DFT results

With HSE06@PBE, we obtain for a (010) slab of orthorhombic tantalum oxide Ta2O5 (No. 59) (19.5-Å-thick slab) an E_vac − E_VBM of 6.8 eV.

Calculations on a (110) slab of cubic BN (No. 216) (6.4-Å-thick slab) with DFT-PBEsol yield an E_vac − E_VBM of 6.6 eV.

Calculations on LiAsSe2 (C2/m) with DFT-r2SCAN yield a lattice parameter along the a axis of 7.939 Å, a lattice parameter b of 7.960 Å and a unit-cell parameter c of 5.734 Å.

Calculations on stishovite (SiO2) with PW91 yield a calculated electronic band gap of 5.1 eV. When it is measured, the optical gap is 8.75 eV (single crystal, 290 K, optical absorption threshold).

Calculations on tetragonal ordered Pt2Si0.25Ge0.75 (No. 123) with DFT-PBE yield an atomic volume of 17 Å3/atom.

Calculations on Ti substituting for Hf in HfNbSnS6 (P3m1) (1 in 4) with r2SCAN+rVV10+SOC yield a density of states N(E) averaged over approximately EF ± 0.4 eV of 0.260 states/eV per atom.

With PBE+D3(BJ), we obtain for a 2D sheet of rhombohedral GaGeTe (No. 166) (2-layer) a conduction band minimum below the vacuum level of 4.1 eV.

With DFT-r2SCAN, we obtain for the point defect Fe_Mo (site 2 of 3) in monoclinic zirconium molybdenum telluride ZrMo3Te8 (No. 6) (1 out of 6) a density of states N(E) averaged over approximately EF ± 0.4 eV of 0.568 states/eV per atom, a spin polarization around the Fermi energy of 1.27 %, a total magnetization of the cell of 1.627 Bohr magnetons and a maximum atom-resolved spin moment of 2.669 Bohr magnetons.

With SevenNet-l3i5 (machine-learned potential), we obtain for cubic Si4GeC3 (No. 215) a polycrystalline shear wave velocity of 4.562 km s⁻¹ and a Debye characteristic temperature from elastic data of 640.9 K.

With MACE-MPA-0 (machine-learned potential), we obtain for a (110) slab of cubic nickel oxide NiO (No. 225) (7.3-Å-thick slab) (remark: not the ground state) an E_surf of 2.2 J m-2.

With DFT-r2SCAN, we obtain for the point defect Ca_Sr in hexagonal Sr-Ga compound SrGa2 (No. 191) (1 out of 8) a density of states N(E) averaged over approximately EF ± 0.4 eV of 0.374 states/eV per atom.

With DFT-PBEsol, we obtain for the (11-20) surface of wurtzite CdS (P63mc) (8.3 Å film) an E_vac − E_VBM of 6.1 eV. As measured, CdS (P63mc) has an ionisation energy of 7.26 eV (photoemission).